Within r2SCAN+rVV10, C2H12F5N6Sb (C2/m, No. 12) is found to have an electron density of states mass of 1.6 m_e, an effective density of conduction states at 300 K of 5.2e+19 per cm³, a distance to the next conduction band of 0.36 eV, a hole mass of 11 m_e, a hole density of states mass of 11 m_e and an effective density of valence states at 300 K of 8.9e+20 per cm³. Within r²SCAN, IrMgSb (F-43m, No. 216) is found to have a states at the Fermi level of 0.57 per eV per atom. MgTi2O5 (P21) was studied in HSE, where its calculated least direct gap equals 4.70 eV and its calculated band gap with spin-orbit coupling equals 4.63 eV. Experiment gives MgTi2O5 (alloy, Cmcm) a band gap of 3.4 eV. Experiment gives MgTi2O5 (pseudobrookite, Cmcm) a band gap of 3.4 eV. ZnHgS2 (Cm, No. 8) was studied in r²SCAN, where its elastic constant (C11) equals 112 GPa, its elastic constant (C12) equals 40.3 GPa, its elastic constant (C13) equals 51.2 GPa, its elastic constant (C22) equals 101 GPa, its elastic constant (C23) equals 55.2 GPa and its elastic constant (C33) equals 102 GPa. Within r²SCAN, InRu5Zr4 (P4/mmm, No. 123) is found to have a permittivity at 633 nm (ε1) of 9.3 and a permittivity at 633 nm (ε2) of 20. Within r²SCAN, Ga2Y4O9 (Pbcn, No. 60) is found to have an energy above hull of 59 meV/atom, a cohesive energy of 6.43 eV/atom and a density of 5.18 g/cm³. Within r²SCAN, PdNi4La (Cmmm, No. 65) is found to have a permittivity at 633 nm (ε1) of -4.1 and a permittivity at 633 nm (ε2) of 23. PaIn3Pb2Te6 (C2/m, No. 12) was studied in r2SCAN+rVV10, where its band centre from the valence band top (filled shells, Te 5p) equals -2.66 eV. Ga3Pt4ScBa2 (P-4m2, No. 115) was studied in r²SCAN, where its volume equals 21.6 Å³/atom. Within r²SCAN, ZnRh4Ni (C2/m, No. 12) is found to have a nearest neighbours (Rh–Rh) of 2.60 Å, a nearest neighbours (Ni–Rh) of 2.64 Å and a nearest neighbours (Rh–Zn) of 2.64 Å. Within r²SCAN, Ag6BO8S (I41/amd, No. 141) is found to have a resistivity times mean free path along worst axis of 108 ×10⁻¹⁶ Ω m². Within r2SCAN shifted to the HSE06 gap, GdNaSiS4 (P21, No. 4) is found to have an onset of direct absorption at 1 per μm of 3.87 eV, a calculated onset above band gap of 0.14 eV, an onset of direct absorption at 10 per μm of 4.47 eV, a direct absorption at 589 nm of 0.00 per μm and an efficiency of an ideal solar cell 0.5 μm thick by direct absorption of 0.1 %. Within r2SCAN+U, UHg3Te2Br6 (C2/m, No. 12) is found to have an energy above hull of 32 meV/atom and a density of 6.10 g/cm³. V2SrAs2 (I4/mmm, No. 139) was studied in r²SCAN, where its mean interband ε2 from 800 to 2500 nm equals 13. Within r²SCAN, C7H6AgF3N2O2 (P-1, No. 2) is found to have a r2SCAN gap without the coupling of 2.98 eV. Within r2SCAN+rVV10, InTmCaCl6 (P-31c, No. 163) is found to have an electron density of states mass of 3.0 m_e, an effective density of conduction states at 300 K of 1.3e+20 per cm³, a distance to the next conduction band of 0.00 eV, a hole mass of 1.0 m_e, a hole density of states mass of 0.99 m_e and an effective density of valence states at 300 K of 2.5e+19 per cm³.